First-principles data

Ba2TiTaO6 (space group P4/mmm) | PET-OMat-S (machine-learned potential) | second-order elastic constant C44: 94.44 GPa | ν_VRH: 0.246 | speed of sound (longitudinal, polycrystalline): 6.282 km s⁻¹ | polycrystalline transverse sound velocity: 3.646 km s⁻¹ | elastic Debye temperature θ_D: 503.4 K
ordered Sn0.5Ge0.5 (space group Pmma) | SevenNet-l3i5 (machine-learned potential) | G_Hill: 14.28 GPa | polycrystalline Young's modulus (Hill): 39.31 GPa | ν_VRH: 0.376 | empirically estimated Vickers hardness: 2.157 GPa | speed of sound (longitudinal, polycrystalline): 3.636 km s⁻¹ | polycrystalline transverse sound velocity: 1.621 km s⁻¹
ordered HgS0.6Se0.4 (space group R3m) | PET-MAD-S 1.6+D3(BJ) (machine-learned potential) (remark: without LO-TO splitting) | highest Γ-point phonon frequency: 275 cm^-1
cubic SrTiO3 (space group Pm-3m), fixed CaTiO3 cell | DFT-PBE (remark: without LO-TO splitting) | highest Γ-point phonon frequency: 554 cm^-1 [experiment: unstrained SrTiO3 (cubic perovskite, Pm-3m): highest zone-centre phonon = 544 cm⁻¹ (single crystal, 300 K, infrared ellipsometry)]
AuAlTi2O6 (space group Pmm2) | MACE-MPA-0 (machine-learned potential) (remark: without LO-TO splitting) | highest Γ-point phonon frequency: 941 cm^-1
In5AlP4As2 (space group P3m1) | MACE-MPA-0 (machine-learned potential) | bulk modulus B_0: 63 GPa
Sr2ZrRuO6 (space group I4/m), biaxial ε_∥ = +3%, (001) plane | MACE-MPA-0 (machine-learned potential) | volume: 14.0 Å³/atom
ordered Cs0.5Na1.5MnF6 (space group P-4m2) | PBE+U | volume: 15.6 Å³/atom
ordered CdSe0.5Te0.5 (space group R-3m) | PET-MAD-S 1.6 (machine-learned potential) | volume: 25.5 Å³/atom
ordered SnSe0.25S0.75 (space group Pm) | DFT (LDA) | direction-averaged hole mass m_h (harmonic mean): 0.317 m₀
CsNiRhF6 (space group Imma) | PBE+U | volume: 16.1 Å³/atom
ordered Zr0.25Ti0.75Si (space group Pm), biaxial ε_∥ = +3%, (100) plane | DFT-PBEsol | lattice constant a: 8.189 Å | unit-cell parameter b: 3.773 Å | c: 8.564 Å | ρ: 4.525 g/cm³ | mean distance to the closest neighbouring atom: 2.532 Å | shortest Si–neighbor distance in the first coordination shell: 2.427 Å
MgZnHgTe3 (space group Imm2) | DFT-r2SCAN | volume: 32.5 Å³/atom
CuZr (space group Pm-3m), biaxial ε_∥ = -1%, (111) plane | DFT-r2SCAN | avg. Fermi velocity v_F: 2.974 10⁵ m/s
IrV3O6 (space group R3m) | rSCAN | D(E) averaged from about 0.2 eV below to about 0.2 eV above E_F: 0.478 states/eV per atom
Li2AuAl3O6 (space group C2/m) | DFT-PBE | formation energy per atom: -2.35 eV per atom
SrZrFe4 (space group F-43m), at 4 GPa | revPBE | computed E_gap: 0.00 eV
GaSc3AlN5 (space group Cm) | DFT-r2SCAN | direction-averaged hole mass m_h (harmonic mean): 0.482 m₀
Ti2HfO5 (space group Cm), biaxial ε_∥ = +1.2%, (001) plane | DFT-PBE | D(E) averaged from about 0.4 eV below to about 0.4 eV above E_F: 0.375 states/eV per atom
ordered W0.5Mo0.5S2 (space group P-6m2), biaxial ε_∥ = +0.75%, (0001) plane | PBE+D3(BJ) | static dielectric constant ε_0: 12.4
InGa3N4 (space group P3m1), -2.4% uniaxial strain along [0001] | HSE06@PBE | computed E_gap: 1.61 eV [experiment: InGa3N4 (alloy, P63mc): band gap = 2.55 eV (film, 105 nm, 295 K, optical transmission)]
Y3Sc2AlN6 (space group Cm), biaxial ε_∥ = +0.8%, (100) plane | DFT-PBEsol | total energy per atom referenced to zero strain: 1.778 meV per atom | mean in-plane stress σ_∥ (positive = tensile): 2.963 GPa
VSSe (space group P-6m2) | rev-vdW-DF2 | computed E_gap: 0.00 eV
Fe2PtNi (space group Cmmm), -3% uniaxial strain parallel to [001] | LAK | magnetization M: 1.75 μB per atom